First-principles data

When tetragonal Cd1 K1 Sb1 (space group P4/nmm) (+0.75% [110] uniaxial strain) is calculated with r²SCAN, the unit cell dimension a is 4.838 Å, the length of lattice vector c is 8.272 Å, the density is 4.688 g/cm³, the average nearest-neighbour interatomic distance is 3.177 Å, the shortest Sb nearest-neighbour distance is 2.978 Å and the largest Sb–ligand distance in the first coordination shell is 2.978 Å. Experiment gives unstrained Cd1 K1 Sb1 (tetragonal, P4/nmm) a = 4.778, c = 8.277 Å (powder XRD).

We ran PBE+U on Mg2NiGaO5 (space group Ima2) and found that its unit cell dimension a is 13.93 Å, its b-axis lattice constant is 5.197 Å and its length of lattice vector c is 5.179 Å.

When rhombohedral ordered Zn$_{0.5}$Cd$_{0.5}$Ga$_{0.5}$Al$_{1.5}$O$_4$ (space group R3m) ((0001)-plane biaxial strain: +1.5%) is calculated with GGA-PBEsol, the unit cell dimension a is 5.930 Å, the length of lattice vector c is 14.39 Å, the density is 5.190 g/cm³, the average nearest-neighbour interatomic distance is 1.956 Å, the shortest Ga nearest-neighbour distance is 1.983 Å and the largest Ga–ligand distance in the first coordination shell is 2.022 Å.

When Hf3ZrS6Se2 (space group Cm) is calculated with PBE+D3(BJ), the unit cell dimension a is 24.22 Å, the b-axis lattice constant is 3.640 Å, the length of lattice vector c is 6.290 Å, the density is 6.057 g/cm³, the average nearest-neighbour interatomic distance is 2.559 Å and the ∠(a, c) of the conventional cell is 104.9 °.